{"compound": "monoclinic Mo9Pd2Pt", "space_group": "C2/m", "system": "(001)-oriented surface, slab: large", "method": "r2SCAN", "adsorption energy of H2O by r2SCAN [eV]": -0.36}
{"compound": "tetragonal WSi", "space_group": "P4/mmm", "system": "(104)-oriented surface", "method": "r2SCAN", "work function [eV]": 4.70}
{"compound": "La5Ni2PtGa2Si3BrF", "space_group": "P-3m1", "method": "r2SCAN+rVV10", "elongation of the equilibrium shape": 1, "flatness of the equilibrium shape": 10.13, "share of the equilibrium shape on its main form of face [%]": 85, "mean surface energy of the equilibrium shape [J/m²]": 0.30, "sphericity of the equilibrium shape": 0.44}
{"compound": "monoclinic Tl2GeO3", "space_group": "C2/c", "system": "carriers: electrons", "method": "HSE06", "least vertical distance from the electrons' band to the next, near its edge, in HSE06, up to 5 eV [eV]": 0.02}
{"compound": "triclinic Cu6Cd6Al5GeS18", "space_group": "P1", "method": "r2SCANh", "calculated band gap [eV]": 1.53}
{"compound": "cubic BaMnO3", "space_group": "Pm-3m", "method": "HSE06", "volume [Å³/atom]": 11.7, "experiment": "BaMnO3 (P63/mmc): volume 13.54 Å³/atom (diffraction)"}
{"compound": "tetragonal LaAlAs2", "space_group": "I-42d", "method": "HSE06+D3", "calculated band gap [eV]": 0.00}
{"compound": "cubic Ca3NF3", "space_group": "Pm-3m", "method": "r2SCAN", "energy of formation [eV/atom]": -3.08}
{"compound": "monoclinic CaLaNiTaO6", "space_group": "Pc", "method": "r2SCAN+U", "net moment [μB/atom]": 0.00}
{"compound": "monoclinic WAs2S2", "space_group": "Pc", "system": "Ge on the As site (Ge_As)", "method": "r2SCAN+rVV10, against HSE06's band edges", "defect's acceptor level, above the valence-band top [eV]": 0.37, "defect's deepest level, from the nearer band edge [eV]": 0.37}
{"compound": "kotulskite (PdTe)", "space_group": "P63/mmc", "method": "r2SCAN+rVV10", "volume [Å³/atom]": 21.5, "experiment": "volume 21.17 Å³/atom (diffraction)"}
{"compound": "LaNb3O9", "space_group": "Pmma", "method": "PBEsol", "net moment [μB/atom]": 0.00}